DFT results

GFN1-xTB (tight binding) gives Ga2PAs (P-4m2) (on the lattice of In2PAs) (remark: without LO-TO splitting) a top optical phonon of 231 cm⁻¹. PBE predicts that the Ag-Mo compound AgMo<sub>3</sub> (Cmmm) has a density of 10.11 g/cm³, a mean distance to the nearest neighbour of 2.715 Å, a lattice constant a of 3.202 Å, a lattice constant b of 4.410 Å, a lattice constant c of 9.203 Å and a mean distance from the Ag site to its 8 nearest neighbours of 2.810 Å. PBEsol gives TiNbN2 (P-6m2) (+3% uniaxial strain along [0001]) a volume of 10.1 Å³ per atom. SevenNet-0+D3(BJ) (machine-learned potential) predicts that Bi3PO7 (P-1) has a volume of 13.1 Å³ per atom. PBE+D3(BJ) gives W4Se7Te (Cm) a shortest distance from Te to its first shell of neighbours of 2.709 Å and a longest distance from Te to its first shell of neighbours of 2.710 Å. optB88-vdW gives SnSi2Ge3 (P3m1) (+1% biaxial strain in the (0001) plane) a density of states within about 0.2 eV of the Fermi level of 0.036 states/eV per atom. HSE06@PBE predicts that Ca4Cl5F3 (P-43m) has a calculated smallest direct gap of 6.498 eV. PBEsol predicts that PbFCl-type ZrOS (-2% uniaxial strain along [110]) has a mean transverse strain of 0.524 %. GFN1-xTB (tight binding) gives SiGe (P3m1) (+0.8% biaxial strain in the (0001) plane) an energy relative to the unstrained cell of 1.464 meV/atom and a mean in-plane stress, positive in tension of 1.256 GPa. r2SCAN predicts that iron cobalt nickel boride (FeCo<sub>2</sub>NiB<sub>4</sub>) (Pm) has a density of states within about 0.2 eV of the Fermi level of 0.328 states/eV per atom, a spin polarisation near the Fermi level of -6.59 % and a largest spin moment on one atom of 1.594 μB. PBEsol predicts that GeTe (P6<sub>3</sub>mc) has an energy relative to the rocksalt structure of 176.5 meV/atom. PBE+D3(BJ) gives β-GaS (P6<sub>3</sub>/mmc) (remark: without LO-TO splitting) a top optical phonon of 359 cm⁻¹. As measured, GaS (P63/mmc) has a highest zone-centre phonon of 359 cm⁻¹ (layered hexagonal, Raman spectroscopy). PBE predicts that cadmium mercury sulfide (CdHgS<sub>2</sub>) (P-4m2) (-2.25% biaxial strain in the (001) plane, other dimensions held) has a lowest optical phonon at the zone centre (negative if imaginary) of 29.67 cm⁻¹. r2SCAN gives iron vanadium oxide (FeVO<sub>4</sub>) (Cmcm) (+1.5% shear strain between [001] and [010]) (remark: not the ground state) a net moment of 0.83 μB per atom. HSE03 predicts that PtSSe (P-6m2) has a calculated band gap of 0.00 eV. r2SCAN+rVV10 predicts that tin tungsten oxide (SnWO<sub>5</sub>) (Pmc2<sub>1</sub>) (remark: doubtful: it includes the strain energy of another functional's geometry) has an energy of formation of -1.83 eV per atom. PBE predicts that BaGaGeH (P3m1) has a density of 5.312 g/cm³, a lattice constant a of 4.383 Å, a lattice constant c of 5.275 Å and a mean distance from the Ba site to its 3 nearest neighbours of 2.595 Å. Experiment gives it a = 4.334, c = 5.189 Å (diffraction). PBE+U predicts that LiFe5O4F8 (Cmmm) has a volume of 11.2 Å³ per atom. PBE predicts that lithium nickel fluoride (LiNiF<sub>4</sub>) (Cmmm) (remark: doubtful) has a lattice constant b of 6.897 Å. PET-OMat-S (machine-learned potential) predicts that tungsten oxide (WO<sub>3</sub>) (Pm-3m) has a volume of 14.3 Å³ per atom. In the lab, WO3 (P21/c) shows a volume of 13.22 Å³/atom (diffraction). SevenNet-0+D3(BJ) (machine-learned potential) gives yttrium scandium gallium nitride (YScGaN<sub>3</sub>) (P3m1) a volume of 11.7 Å³ per atom. non-SCC DFTB (tight binding) predicts that α-cristobalite SiO2 (P41212) has a volume of 13.5 Å³ per atom. Experimentally, it has a volume of 14.36 Å³/atom (301 K, diffraction). PBEsol predicts that the Zn-Li-Al compound ZnLiAl (P4mm) (remark: doubtful: the cell is unstable against strain in DFT) has an elastic constant C11 of 71.97 GPa, an elastic constant C12 of 46.93 GPa, an elastic constant C13 of 18.99 GPa, an elastic constant C33 of 100.5 GPa and an elastic constant C44 of -59.38 GPa. PBEsol gives hafnium vanadium nitride (HfVN<sub>2</sub>) (P-6m2) a volume of 10.0 Å³ per atom.